B19 TiPt (Pmma), -1% biaxial strain in the (100) plane
functional: PET-MAD-S 1.6 (machine-learned potential)
volume: 15.2 Å³/atom
experimental value: unstrained TiPt (Pm-3m): volume = 16.26 Å³/atom (diffraction)

trigonal Ir3CuAl6 intermetallic (P3m1, trigonal), -2% biaxial strain in the (0001) plane
functional: MACE-MPA-0 (machine-learned potential)
volume: 15.3 Å³/atom

rhombohedral NiAl intermetallic (R-3m, rhombohedral)
functional: PBEsol
volume: 12.2 Å³/atom
experimental value: NiAl (Pm-3m): volume = 11.96 Å³/atom (diffraction)

tetragonal calcium indium gallium telluride CaInGaTe4 (I-4, tetragonal)
functional: PBEsol
volume: 32.0 Å³/atom

orthorhombic LaCoGa2 intermetallic (Cmcm, orthorhombic)
functional: PET-OMat-S (machine-learned potential)
volume: 19.8 Å³/atom

tetragonal Ba3ZnP2O (P4/mmm, tetragonal), at 1.5 GPa
functional: PBEsol
volume: 29.0 Å³/atom

rhombohedral As2O3 (R3m, rhombohedral), -2% uniaxial strain along [1-100]
functional: rev-vdW-DF2
remark: doubtful: it relaxed to a cell whose proportions differ from the given one's by over 8%
volume: 17.8 Å³/atom
experimental value: unstrained As2O3 (P21/c): volume = 16.56 Å³/atom (diffraction)

wurtzite-stannite Cu2ZnGeS4, -0.8% uniaxial strain along [010]
functional: r2SCAN
volume: 18.5 Å³/atom

hexagonal BTe3O3F15 (P6_3/m, hexagonal), +3% biaxial strain in the (0001) plane
functional: HSE06+D3
volume: 15.8 Å³/atom
experimental value: unstrained BTe3O3F15 (P63/m): volume = 15.40 Å³/atom (diffraction)

CoNi2In3 (P4/mmm)
functional: SevenNet-0 (machine-learned potential)
volume: 15.5 Å³/atom

tetragonal CClN (P4/nmm, tetragonal)
functional: r2SCAN+D3(BJ)
volume: 20.4 Å³/atom
experimental value: CClN (Pmmn): volume = 21.63 Å³/atom (diffraction)

CH7N7O4 (Pc)
functional: rVV10
volume: 9.0 Å³/atom
experimental value: volume = 9.59 Å³/atom (293 K, diffraction)

hexagonal SbSeBr (P6_3mc, hexagonal)
functional: rev-vdW-DF2
volume: 29.8 Å³/atom

monoclinic La4SbP2Se (P2/m, monoclinic)
functional: MS0
volume: 29.5 Å³/atom

monoclinic mercury zinc telluride HgZn2Te3 (Cc, monoclinic)
functional: PBEsol
volume: 29.8 Å³/atom

Ga2Se2Te (I41md), +0.75% biaxial strain in the (001) plane
functional: MACE-MPA-0 (machine-learned potential)
volume: 30.3 Å³/atom
experimental value: unstrained Ga2Se2Te (I41md): volume = 28.26 Å³/atom (diffraction)

trigonal Sn3SeTe2 (P3m1, trigonal), P3m1 order with 33% unlike pairs
functional: PET-OMat-S (machine-learned potential)
volume: 31.3 Å³/atom

monoclinic ZrW2MoSe3S5 (Pm, monoclinic), -0.5% uniaxial strain along [100]
functional: rev-vdW-DF2
volume: 19.8 Å³/atom

tetragonal chromium aluminum fluoride CrAlF6 (P4/mmm, tetragonal), spins parallel
functional: PBEsol+U
volume: 13.0 Å³/atom

PbCdSn2TeSe3 (Pmm2)
functional: r2SCAN
volume: 28.1 Å³/atom

Cu2CoS3 (Pmmn), +0.5% uniaxial strain along [001]
functional: r2SCAN
volume: 17.9 Å³/atom

tetragonal UCoGa5 intermetallic (P4/mmm, tetragonal)
functional: HSE06
volume: 16.6 Å³/atom
experimental value: volume = 17.24 Å³/atom (diffraction)

tetragonal SrPt2GaAl intermetallic (I-4m2, tetragonal)
functional: OFR2
volume: 19.6 Å³/atom

monoclinic AgCuZn4 intermetallic (C2/m, monoclinic), -1.5% biaxial strain in the (100) plane
functional: HSE06
remark: doubtful: it relaxed to a cell whose proportions differ from the given one's by over 8%
volume: 14.4 Å³/atom